Simulation summary

According to DFT-r2SCAN, ZnCuLa (Pmma) has a free-carrier plasma frequency of 4.16 eV, an rms Fermi velocity ⟨v_F²⟩^(1/2) of 4.36 ×10⁵ m/s, an interconnect figure of merit ρλ of 13.7 ×10⁻¹⁶ Ω m², a lowest plasma frequency ωp of 3.83 eV, a largest intraband plasma frequency of 4.74 eV and a product of resistivity and electron mean free path along the most favourable axis of 10.8 ×10⁻¹⁶ Ω m².
At the r²SCAN+rVV10 level, Bi5SnCa2 (Cmmm) shows a free-carrier plasma frequency of 6.26 eV, an rms Fermi velocity ⟨v_F²⟩^(1/2) of 9.10 ×10⁵ m/s, an interconnect figure of merit ρλ of 12.6 ×10⁻¹⁶ Ω m², a lowest plasma frequency ωp of 6.20 eV, a largest intraband plasma frequency of 6.36 eV and a product of resistivity and electron mean free path along the most favourable axis of 12.5 ×10⁻¹⁶ Ω m².
According to DFT-r2SCAN, Ti2RhIr (Cmcm) has a free-carrier plasma frequency of 2.35 eV, an rms Fermi velocity ⟨v_F²⟩^(1/2) of 2.74 ×10⁵ m/s, an interconnect figure of merit ρλ of 26.8 ×10⁻¹⁶ Ω m², a lowest plasma frequency ωp of 1.34 eV, a largest intraband plasma frequency of 3.07 eV and a product of resistivity and electron mean free path along the most favourable axis of 15.3 ×10⁻¹⁶ Ω m².
According to DFT-r2SCAN, CsCl2N2O6 (P-1) has a free-carrier plasma frequency of 0.33 eV, an rms Fermi velocity ⟨v_F²⟩^(1/2) of 0.44 ×10⁵ m/s, an interconnect figure of merit ρλ of 226 ×10⁻¹⁶ Ω m², a lowest plasma frequency ωp of 0.06 eV, a largest intraband plasma frequency of 0.47 eV and a product of resistivity and electron mean free path along the most favourable axis of 112 ×10⁻¹⁶ Ω m².
According to DFT-r2SCAN, Mg4PtAu (R-3m) has a free-carrier plasma frequency of 6.04 eV, an rms Fermi velocity ⟨v_F²⟩^(1/2) of 8.97 ×10⁵ m/s, an interconnect figure of merit ρλ of 13.0 ×10⁻¹⁶ Ω m², a lowest plasma frequency ωp of 5.62 eV, a largest intraband plasma frequency of 6.24 eV and a product of resistivity and electron mean free path along the most favourable axis of 12.5 ×10⁻¹⁶ Ω m².
According to DFT-r2SCAN, Co6Nb7 mu phase has a free-carrier plasma frequency of 2.13 eV, an rms Fermi velocity ⟨v_F²⟩^(1/2) of 1.58 ×10⁵ m/s, an interconnect figure of merit ρλ of 18.8 ×10⁻¹⁶ Ω m², a lowest plasma frequency ωp of 2.01 eV, a largest intraband plasma frequency of 2.19 eV and a product of resistivity and electron mean free path along the most favourable axis of 17.8 ×10⁻¹⁶ Ω m².
According to DFT-r2SCAN, Ni4MgLa2Sb3 (P-4m2) has a free-carrier plasma frequency of 3.49 eV, an rms Fermi velocity ⟨v_F²⟩^(1/2) of 4.12 ×10⁵ m/s, an interconnect figure of merit ρλ of 17.8 ×10⁻¹⁶ Ω m², a lowest plasma frequency ωp of 2.75 eV, a largest intraband plasma frequency of 3.81 eV and a product of resistivity and electron mean free path along the most favourable axis of 14.7 ×10⁻¹⁶ Ω m².
At the DFT-r2SCAN level, Pb2P3O10 (Cm) shows a free-carrier plasma frequency of 1.45 eV, an rms Fermi velocity ⟨v_F²⟩^(1/2) of 1.82 ×10⁵ m/s, an interconnect figure of merit ρλ of 44.1 ×10⁻¹⁶ Ω m², a lowest plasma frequency ωp of 1.07 eV, a largest intraband plasma frequency of 1.88 eV and a product of resistivity and electron mean free path along the most favourable axis of 26.9 ×10⁻¹⁶ Ω m².
According to DFT-r2SCAN, Mn4Co8Ga3Al (R-3m) has a free-carrier plasma frequency of 3.26 eV, an rms Fermi velocity ⟨v_F²⟩^(1/2) of 3.64 ×10⁵ m/s, an interconnect figure of merit ρλ of 17.7 ×10⁻¹⁶ Ω m², a lowest plasma frequency ωp of 0.76 eV, a largest intraband plasma frequency of 3.96 eV and a product of resistivity and electron mean free path along the most favourable axis of 12.1 ×10⁻¹⁶ Ω m².
According to DFT-r2SCAN, AuCu2GeS4 (I-42m) has a free-carrier plasma frequency of 2.53 eV, an rms Fermi velocity ⟨v_F²⟩^(1/2) of 2.53 ×10⁵ m/s, an interconnect figure of merit ρλ of 21.7 ×10⁻¹⁶ Ω m², a lowest plasma frequency ωp of 2.33 eV, a largest intraband plasma frequency of 2.63 eV and a product of resistivity and electron mean free path along the most favourable axis of 19.7 ×10⁻¹⁶ Ω m².
According to DFT-r2SCAN, Ni4Sc3As4 (Immm) has a free-carrier plasma frequency of 2.63 eV, an rms Fermi velocity ⟨v_F²⟩^(1/2) of 3.33 ×10⁵ m/s, an interconnect figure of merit ρλ of 26.3 ×10⁻¹⁶ Ω m², a lowest plasma frequency ωp of 2.00 eV, a largest intraband plasma frequency of 2.92 eV and a product of resistivity and electron mean free path along the most favourable axis of 22.7 ×10⁻¹⁶ Ω m².
At the DFT-r2SCAN level, Ir2CrNa2S6 (C2/m) shows a free-carrier plasma frequency of 1.34 eV, an rms Fermi velocity ⟨v_F²⟩^(1/2) of 1.72 ×10⁵ m/s, an interconnect figure of merit ρλ of 49.1 ×10⁻¹⁶ Ω m², a lowest plasma frequency ωp of 0.98 eV, a largest intraband plasma frequency of 1.63 eV and a product of resistivity and electron mean free path along the most favourable axis of 36.3 ×10⁻¹⁶ Ω m².
At the DFT-r2SCAN level, Ga3AgSr (I-4m2) shows a free-carrier plasma frequency of 5.55 eV, an rms Fermi velocity ⟨v_F²⟩^(1/2) of 9.15 ×10⁵ m/s, an interconnect figure of merit ρλ of 14.8 ×10⁻¹⁶ Ω m², a lowest plasma frequency ωp of 5.31 eV, a largest intraband plasma frequency of 6.00 eV and a product of resistivity and electron mean free path along the most favourable axis of 13.8 ×10⁻¹⁶ Ω m².
At the DFT-r2SCAN level, LaCu2Zn9 (I41/amd) shows a free-carrier plasma frequency of 3.66 eV, an rms Fermi velocity ⟨v_F²⟩^(1/2) of 5.81 ×10⁵ m/s, an interconnect figure of merit ρλ of 23.4 ×10⁻¹⁶ Ω m², a lowest plasma frequency ωp of 3.20 eV, a largest intraband plasma frequency of 3.87 eV and a product of resistivity and electron mean free path along the most favourable axis of 20.7 ×10⁻¹⁶ Ω m².
According to r²SCAN+rVV10, TaKSe3 (P63mc) has a free-carrier plasma frequency of 0.84 eV, an rms Fermi velocity ⟨v_F²⟩^(1/2) of 2.49 ×10⁵ m/s, an interconnect figure of merit ρλ of 184 ×10⁻¹⁶ Ω m², a lowest plasma frequency ωp of 0.72 eV, a largest intraband plasma frequency of 0.89 eV and a product of resistivity and electron mean free path along the most favourable axis of 160 ×10⁻¹⁶ Ω m².
According to DFT-r2SCAN, Ti4Ru5Al (P4/mmm) has a free-carrier plasma frequency of 4.19 eV, an rms Fermi velocity ⟨v_F²⟩^(1/2) of 6.65 ×10⁵ m/s, an interconnect figure of merit ρλ of 20.3 ×10⁻¹⁶ Ω m², a lowest plasma frequency ωp of 3.00 eV, a largest intraband plasma frequency of 4.67 eV and a product of resistivity and electron mean free path along the most favourable axis of 16.8 ×10⁻¹⁶ Ω m².
At the DFT-r2SCAN level, CoEuOS (P63mc) shows a free-carrier plasma frequency of 0.62 eV, an rms Fermi velocity ⟨v_F²⟩^(1/2) of 0.83 ×10⁵ m/s, an interconnect figure of merit ρλ of 136 ×10⁻¹⁶ Ω m², a lowest plasma frequency ωp of 0.59 eV, a largest intraband plasma frequency of 0.68 eV and a product of resistivity and electron mean free path along the most favourable axis of 126 ×10⁻¹⁶ Ω m².
According to DFT-r2SCAN, Cu3PtCa2Ge4 (P-4m2) has a free-carrier plasma frequency of 5.57 eV, an rms Fermi velocity ⟨v_F²⟩^(1/2) of 7.12 ×10⁵ m/s, an interconnect figure of merit ρλ of 12.0 ×10⁻¹⁶ Ω m², a lowest plasma frequency ωp of 4.06 eV, a largest intraband plasma frequency of 6.18 eV and a product of resistivity and electron mean free path along the most favourable axis of 9.79 ×10⁻¹⁶ Ω m².
At the DFT-r2SCAN level, La2Mg4PdPt (Amm2) shows a free-carrier plasma frequency of 3.11 eV, an rms Fermi velocity ⟨v_F²⟩^(1/2) of 4.00 ×10⁵ m/s, an interconnect figure of merit ρλ of 22.4 ×10⁻¹⁶ Ω m², a lowest plasma frequency ωp of 2.00 eV, a largest intraband plasma frequency of 4.09 eV and a product of resistivity and electron mean free path along the most favourable axis of 14.2 ×10⁻¹⁶ Ω m².
At the r²SCAN+rVV10 level, 4Hc-tantalum diselenide (P63mc) shows a free-carrier plasma frequency of 2.08 eV, an rms Fermi velocity ⟨v_F²⟩^(1/2) of 2.83 ×10⁵ m/s, an interconnect figure of merit ρλ of 35.2 ×10⁻¹⁶ Ω m², a lowest plasma frequency ωp of 1.23 eV, a largest intraband plasma frequency of 2.39 eV and a product of resistivity and electron mean free path along the most favourable axis of 25.6 ×10⁻¹⁶ Ω m². In the lab, TaSe2 (P63/mmc) shows a plasma energy of 0.746 eV (along c, from the spectral weight below 2,000 cm⁻¹, by infrared reflectivity, on a single crystal).
At the DFT-r2SCAN level, Ta2NbMn9 (P1) shows a free-carrier plasma frequency of 1.60 eV, an rms Fermi velocity ⟨v_F²⟩^(1/2) of 1.34 ×10⁵ m/s, an interconnect figure of merit ρλ of 28.1 ×10⁻¹⁶ Ω m², a lowest plasma frequency ωp of 1.55 eV, a largest intraband plasma frequency of 1.67 eV and a product of resistivity and electron mean free path along the most favourable axis of 26.4 ×10⁻¹⁶ Ω m².
According to DFT-r2SCAN, Ga2InAg (C2/m) has a free-carrier plasma frequency of 8.06 eV, an rms Fermi velocity ⟨v_F²⟩^(1/2) of 12.4 ×10⁵ m/s, an interconnect figure of merit ρλ of 9.80 ×10⁻¹⁶ Ω m², a lowest plasma frequency ωp of 7.26 eV, a largest intraband plasma frequency of 9.09 eV and a product of resistivity and electron mean free path along the most favourable axis of 8.08 ×10⁻¹⁶ Ω m².
At the DFT-r2SCAN level, Zn3Ag2Ba (Cmcm) shows a free-carrier plasma frequency of 4.29 eV, an rms Fermi velocity ⟨v_F²⟩^(1/2) of 5.65 ×10⁵ m/s, an interconnect figure of merit ρλ of 16.5 ×10⁻¹⁶ Ω m², a lowest plasma frequency ωp of 4.17 eV, a largest intraband plasma frequency of 4.45 eV and a product of resistivity and electron mean free path along the most favourable axis of 15.3 ×10⁻¹⁶ Ω m².
According to DFT-r2SCAN, Ga5MgCa6 (Cmmm) has a free-carrier plasma frequency of 4.70 eV, an rms Fermi velocity ⟨v_F²⟩^(1/2) of 6.66 ×10⁵ m/s, an interconnect figure of merit ρλ of 15.8 ×10⁻¹⁶ Ω m², a lowest plasma frequency ωp of 3.81 eV, a largest intraband plasma frequency of 5.12 eV and a product of resistivity and electron mean free path along the most favourable axis of 13.2 ×10⁻¹⁶ Ω m².